ordered Ga0.25Al0.75N in P-4m2, uniaxial strain ε = +1% along [001] by PET-OMAD-S (machine-learned potential) -> volume 10.8 Å³ per atom
B2 CaCd in Pm-3m by PET-OMat-S (machine-learned potential) -> volume 28.6 Å³ per atom
rock-salt caesium bromide by LDA -> volume 43.0 Å³ per atom
α-ditantalum carbide, at 6 GPa by LDA -> volume 13.0 Å³ per atom [experiment: Ta2C (P-3m1) at ambient pressure: volume = 13.77 Å³/atom (293 K, diffraction)]
MoCu2Al in F-43m by WC -> volume 13.3 Å³ per atom
zinc-blende cadmium(II) selenide by r2SCAN -> volume 28.9 Å³ per atom [experiment: CdSe (P63mc): volume = 28.05 Å³/atom (diffraction)]
SrAg in P4/mmm by PBE -> volume 30.5 Å³ per atom [experiment: SrAg (Pnma): volume = 31.59 Å³/atom (diffraction)]
rock-salt tantalum(IV) carbide in Fm-3m, uniaxial strain ε = +2.4% along [001] by PBE -> volume 11.4 Å³ per atom [experiment: unstrained TaC (Fm-3m): volume = 11.04 Å³/atom (diffraction)]
Sc2GaN3 in P-3m1 by PET-OMAD-S (machine-learned potential) -> volume 10.6 Å³ per atom
HP3-silicon(IV) sulfide by PET-OMAD-S (machine-learned potential) -> volume 21.8 Å³ per atom [experiment: volume = 21.34 Å³/atom (diffraction)]
trilithium antimonide (Li3Sb) in Fm-3m by MS2 -> volume 17.2 Å³ per atom [experiment: volume = 17.75 Å³/atom (diffraction)]
lunar caustic (AgNO3) in R-3c by PBE+D3 -> volume 13.4 Å³ per atom [experiment: AgNO3 (Pbca): volume = 12.97 Å³/atom (diffraction)]
L12 trititanium aluminide in Pm-3m by PBEsol -> volume 16.0 Å³ per atom [experiment: Ti3Al (P63/mmc): volume = 16.72 Å³/atom (300 K, diffraction)]
NbMo in Pm-3m by MS2 -> volume 16.5 Å³ per atom
TiAg in P-3m1 by PBEsol -> volume 16.7 Å³ per atom [experiment: TiAg (P4/mmm): volume = 17.17 Å³/atom (diffraction)]
cesium hexachloroselenate(IV) (Cs2SeCl6) in Fm-3m by PET-OMat-S (machine-learned potential) -> volume 33.6 Å³ per atom [experiment: volume = 30.00 Å³/atom (diffraction)]
zinc-blende aluminum monophosphide, ε_biax = +1% in the (001) plane by GFN1-xTB (tight binding) -> volume 21.7 Å³ per atom
cubic antiperovskite potassium auride oxide, at 4.5 GPa by PBEsol -> volume 24.3 Å³ per atom [experiment: K3AuO (Pm-3m) at ambient pressure: volume = 28.78 Å³/atom (diffraction)]
Co2ZrSi2 in I4/mmm, at 15 GPa by LDA -> volume 12.1 Å³ per atom
GaAl2InN4 in I-42m by PBEsol -> volume 11.8 Å³ per atom
β-lanthanum metal by PBE -> volume 36.8 Å³ per atom [experiment: volume = 37.13 Å³/atom (diffraction)]
alpha-aluminum trifluoride in R-3c by LDA -> volume 10.2 Å³ per atom [experiment: volume = 10.92 Å³/atom (diffraction)]
NiCuAl in I4mm by PBE -> volume 12.2 Å³ per atom
ZrVC2 in P4/mmm by PBEsol -> volume 10.8 Å³ per atom